Simulation summary

Task: estimate the PET-OMat-S (machine-learned potential) result for PtNi<sub>3</sub>Ge<sub>4</sub> [P4/mmm].
Answer: volume 14.0 A^3/atom

Task: estimate the MACE-MPA-0 (machine-learned potential) result for ordered Cd<sub>0.75</sub>Hg<sub>0.25</sub>Te [Cm] (+2% equibiaxial strain in (100), other strain components zero).
Answer: E<sub>strain</sub> 7.205 meV per atom and mean in-plane stress (negative in compression) 1.520 GPa

Q: What does PET-OMat-S (machine-learned potential) give for CrNbCN [R3m]?
A: The Hill shear modulus is 71.33 GPa, the Young's modulus (Voigt–Reuss–Hill average) is 195.8 GPa, the second-order elastic constant C<sub>11</sub> is 461.1 GPa, the second-order elastic constant C<sub>12</sub> is 187.3 GPa, the second-order elastic constant C<sub>13</sub> is 165.6 GPa and the second-order elastic constant C<sub>33</sub> is 363.4 GPa.

Task: estimate the PBEsol result for Cd<sub>3</sub>SeTe<sub>2</sub> [Imm2] (pressure: 2 GPa).
Answer: calculated direct gap E<sub>g</sub>,dir 0.590 eV

Q: What does PBE give for CoZnTe<sub>2</sub> [P3m1] (-1.5% isotropic strain within the (11-20) plane)?
A: The magnetic moment per atom is 0.50 Bohr magnetons per atom.

Task: estimate the LDA result for Si<sub>4</sub>GeC<sub>3</sub> [P-43m] (ε_[111] = -2%, uniaxial) (remark: doubtful).
Answer: DOS within ~0.2 eV of E<sub>F</sub> 0.104 states/eV per atom

Task: estimate the PBE result for ordered Sn<sub>0.6</sub>Ge<sub>0.4</sub> [P4/mbm] (ε_[110] = -0.5%, uniaxial).
Answer: DOS within ~0.2 eV of E<sub>F</sub> 0.492 states/eV per atom

Q: What does PBE+D3(BJ) give for ice VIII (H2O) [I41/amd] (+0.5% biaxial strain in the (001) plane)?
A: The low-frequency dielectric constant is 4.6.
When unstrained H2O (ice Ih, P63/mmc) is measured, the static permittivity is 94 (273 K).

Task: estimate the PBE result for ordered Ga<sub>0.5</sub>In<sub>0.5</sub>As<sub>0.5</sub>Sb<sub>0.5</sub> [Pmm2] (under +2.25% shear between [100] and [010]).
Answer: E<sub>strain</sub> 0.828 meV per atom and shear component of the stress tensor 0.396 GPa

Q: What does PBE give for Zn<sub>6</sub>SSe<sub>5</sub> [Cm]?
A: The calculated direct gap E<sub>g</sub>,dir is 1.204 eV.

Q: What does PBEsol+U give for layered perovskite K<sub>2</sub>NiF<sub>4</sub> (-1.2% isotropic strain within the (001) plane)?
A: The maximum local spin moment is 1.847 μB.
Experiment gives unstrained K2NiF4 (K2NiF4 type, I4/mmm) an ordered moment of 2 μB (for Ni).

Task: estimate the LDA result for alpha-quartz SiO<sub>2</sub> [P3<sub>1</sub>21] (+2.25% isotropic strain within the (0001) plane).
Answer: volume 11.9 A^3/atom
When unstrained SiO2 (P3221) is measured, the volume is 12.54 Å³/atom (diffraction).

Q: What does PBEsol give for ordered Ga<sub>0.625</sub>Al<sub>0.375</sub>N [Cm] (ε_[001] = -1%, uniaxial)?
A: The lattice parameter a is 10.21 Å, the b-axis lattice constant is 6.323 Å, the c-axis lattice parameter is 7.412 Å, the theoretical density is 5.120 g/cm^3, the average nearest-neighbor distance is 1.910 Å and the minimum first-shell distance around Ga is 1.925 Å.

Q: What does PBEsol give for HfSn<sub>3</sub>O<sub>8</sub> [P2]?
A: The electron effective mass m* is 0.27 m₀.

Task: estimate the r2SCAN result for Ag<sub>6</sub>GaSb [Pmm2] (ε_[100] = -0.75%, uniaxial).
Answer: maximum first-shell Ag–neighbour separation r<sub>max</sub> 3.212 Å and average strain perpendicular to the loading direction 0.310 %

Q: What does PBEsol give for GeSi<sub>2</sub>N<sub>4</sub> [I-42d] (remark: doubtful: it includes the strain energy of another functional's geometry)?
A: The formation energy is -0.92 eV per atom.

Q: What does PBE give for Ti<sub>3</sub>Al<sub>3</sub>C<sub>5</sub> [P6<sub>3</sub>/mmc]?
A: The DOS within ~0.4 eV of E<sub>F</sub> is 0.135 states/eV per atom.

Task: estimate the PBEsol result for ordered Hf<sub>0.8</sub>Ti<sub>0.2</sub>C [Immm] (+0.8% isotropic strain within the (100) plane).
Answer: volume 12.0 A^3/atom

Task: estimate the PBE result for ScTaPb2Ge2 [C2] (+4.5% biaxial strain in the (100) plane, other dimensions held).
Answer: DOS within ~0.2 eV of E<sub>F</sub> 0.517 states/eV per atom, E<sub>strain</sub> 47.80 meV per atom and mean in-plane stress (negative in compression) 7.174 GPa

Q: What does PBEsol give for Ta<sub>2</sub>PtNiSi<sub>4</sub> [Pm]?
A: The volume is 14.5 A^3/atom.

Q: What does TPSS give for Bi<sub>2</sub>FeAlO<sub>6</sub> [C2/m]?
A: The DOS within ~0.2 eV of E<sub>F</sub> is 0.277 states/eV per atom and the spin polarization near the Fermi level is -60.42 %.

Q: What does PBEsol give for Sr<sub>2</sub>NbPbO<sub>6</sub> [P4/mmm]?
A: The volume is 14.9 A^3/atom.

Task: estimate the LDA (VWN) result for LaSb<sub>2</sub>FeO<sub>6</sub> [R3].
Answer: magnetic moment per atom 0.50 Bohr magnetons per atom

Task: estimate the PET-OMat-S+D3(BJ) (machine-learned potential) result for ordered GaP<sub>0.5</sub>As<sub>0.5</sub> [P3m1] (constrained to the In<sub>2</sub>PAs lattice).
Answer: second-order elastic constant C<sub>44</sub> 29.71 GPa, Voigt-Reuss-Hill Poisson ratio ν<sub>VRH</sub> -0.041, longitudinal wave speed c<sub>L</sub> in a polycrystal 4.072 km s⁻¹, transverse elastic wave velocity in the polycrystal 2.935 km s⁻¹ and elastic-constant Debye temperature T<sub>D</sub> 314.7 K